Ca₂IrAgC (P4/mmm) by r²SCAN => cell parameter a 5.137 Å, lattice parameter c 3.822 Å, mass density 6.457 g/cm3, average nearest-neighbor distance 2.432 Å
magnesium acetylide (P4₂/mnm) by r²SCAN => cell parameter a 3.936 Å, lattice parameter c 4.934 Å, mass density 2.099 g/cm3, average nearest-neighbor distance 1.550 Å, Mg–neighbour distance averaged over the 2 closest atoms 2.161 Å [experimental value: a = 3.934, c = 5.021 Å (powder, diffraction), density 2.07 g/cm³ (tetragonal)]
InAl₄N₅ (Imm2) by r²SCAN => cell parameter a 3.162 Å, unit cell dimension b 15.95 Å, lattice parameter c 4.480 Å, mass density 4.305 g/cm3, average nearest-neighbor distance 1.909 Å
rubidium hexachlorozirconate (R-3) by GGA-PBEsol => cell parameter a 7.155 Å, lattice parameter c 17.52 Å, mass density 3.046 g/cm3, average nearest-neighbor distance 2.697 Å [experimental value: Rb2ZrCl6 (Fm-3m): density 2.94 g/cm³ (298 K)]
TlSbF4 (C2) by HSE => cell parameter a 7.867 Å, unit cell dimension b 5.241 Å, lattice parameter c 6.599 Å, mass density 5.100 g/cm3, average nearest-neighbor distance 2.111 Å, β (conventional cell) 105.7 degrees
Nb₂Ni₃Co (R-3m), under 10 GPa pressure by GGA-PBEsol => cell parameter a 4.653 Å, lattice parameter c 11.51 Å, mass density 9.713 g/cm3, average nearest-neighbor distance 2.463 Å, d_min(Co–first shell) 2.342 Å, longest Co bond length in the first coordination shell 2.342 Å
Ca₂Cd₃Se₄Te (Cm), uniaxial strain ε = +0.75% along [100] by HSE => cell parameter a 13.21 Å, unit cell dimension b 5.881 Å, lattice parameter c 9.280 Å, mass density 5.587 g/cm3, average nearest-neighbor distance 2.826 Å, d_min(Cd–first shell) 2.713 Å
BaPdZn₂ (R-3m), (0001) in-plane biaxial strain of +1.2% by r²SCAN => cell parameter a 4.473 Å, lattice parameter c 16.99 Å, mass density 6.339 g/cm3, average nearest-neighbor distance 2.780 Å, d_min(Ba–first shell) 3.265 Å, longest Ba bond length in the first coordination shell 3.832 Å
Mg2Cd3ZnO6 (C2) by GGA-PBEsol => cell parameter a 8.252 Å, unit cell dimension b 8.349 Å, lattice parameter c 5.891 Å, mass density 4.479 g/cm3, average nearest-neighbor distance 2.023 Å, β (conventional cell) 91.25 degrees
Y2Ir2Ag (Immm) by r²SCAN => cell parameter a 4.427 Å, unit cell dimension b 5.822 Å, lattice parameter c 8.046 Å, mass density 10.73 g/cm3, average nearest-neighbor distance 2.698 Å
Gd2BiO2 (I4/mmm), -1% biaxial strain in the (001) plane by GGA-PBEsol => cell parameter a 3.832 Å, lattice parameter c 13.58 Å, mass density 9.248 g/cm3, average nearest-neighbor distance 2.492 Å, d_min(Gd–first shell) 2.235 Å, longest Gd bond length in the first coordination shell 2.235 Å [experimental value: unstrained Gd2BiO2 (I4/mmm): a = 3.918 Å (powder)]
Rh₄CuAl₅ (P4/mmm) by r²SCAN => cell parameter a 2.965 Å, lattice parameter c 14.97 Å, mass density 7.700 g/cm3, average nearest-neighbor distance 2.574 Å
GeSe2O6 (P21/c), +1% biaxial strain in the (100) plane by r²SCAN => cell parameter a 5.065 Å, unit cell dimension b 6.948 Å, lattice parameter c 8.919 Å, mass density 4.188 g/cm3, average nearest-neighbor distance 1.735 Å, d_min(O–first shell) 1.710 Å [experimental value: unstrained GeSe2O6 (α, monoclinic, P21/c): density 4.336 g/cm³ (single crystal, X-ray density from lattice parameters)]
GaAl₃P₃Sb (Cm), uniaxial strain ε = -1% along [010] by HSE => cell parameter a 14.83 Å, unit cell dimension b 3.944 Å, lattice parameter c 6.915 Å, mass density 3.389 g/cm3, average nearest-neighbor distance 2.404 Å, d_min(Al–first shell) 2.359 Å
yttrium niobate (I4₁/amd) by r²SCAN => cell parameter a 7.246 Å, lattice parameter c 6.661 Å, mass density 4.668 g/cm3, average nearest-neighbor distance 1.915 Å, d_min(O–first shell) 1.843 Å, longest O bond length in the first coordination shell 1.843 Å [experimental value: YNbO4 (β-fergusonite, C2/c): density 5.57 g/cm³ (calculated from cell)]
MgZrZn (P4/nmm), (001) in-plane biaxial strain of +1.2% by r²SCAN => cell parameter a 3.159 Å, lattice parameter c 11.85 Å, mass density 5.080 g/cm3, average nearest-neighbor distance 2.859 Å, d_min(Zr–first shell) 2.952 Å, longest Zr bond length in the first coordination shell 3.222 Å
In2AlAs2Sb (Cm) by r²SCAN => cell parameter a 14.32 Å, unit cell dimension b 4.310 Å, lattice parameter c 6.107 Å, mass density 5.133 g/cm3, average nearest-neighbor distance 2.565 Å, Al–neighbour distance averaged over the 4 closest atoms 2.539 Å
In₄BSb₅ (Imm2), (001) in-plane biaxial strain of +0.5% by r²SCAN => cell parameter a 4.448 Å, unit cell dimension b 22.43 Å, lattice parameter c 6.294 Å, mass density 5.706 g/cm3, average nearest-neighbor distance 2.625 Å, d_min(In–first shell) 2.797 Å
TaMoCo₂ (Cmmm) by r²SCAN => cell parameter a 5.364 Å, unit cell dimension b 7.280 Å, lattice parameter c 2.712 Å, mass density 12.38 g/cm3, average nearest-neighbor distance 2.636 Å
Sr2IrH5 (I4mm) by HSE => cell parameter a 5.328 Å, lattice parameter c 7.837 Å, mass density 5.560 g/cm3, average nearest-neighbor distance 1.936 Å [experimental value: Sr2IrH5 (fluorite-type metal lattice, Fm-3m): density 5.46 g/cm³]
Mg₂Hg₄Se₅S (Cm) by HSE => cell parameter a 7.404 Å, unit cell dimension b 12.84 Å, lattice parameter c 7.004 Å, mass density 6.375 g/cm3, average nearest-neighbor distance 2.564 Å, β (conventional cell) 90.02 degrees
SrPt3Al2 (P6/mmm) by r²SCAN => cell parameter a 5.675 Å, lattice parameter c 3.921 Å, mass density 11.04 g/cm3, average nearest-neighbor distance 2.675 Å [experimental value: a = 5.663, c = 3.894 Å (293 K, diffraction)]
Zr₂TiCu (P4/mmm) by r²SCAN => cell parameter a 3.098 Å, lattice parameter c 7.806 Å, mass density 6.515 g/cm3, average nearest-neighbor distance 2.893 Å
KAg₃ZrSe₄ (P-43m) by r²SCAN => cell parameter a 6.488 Å, mass density 4.680 g/cm3, average nearest-neighbor distance 2.660 Å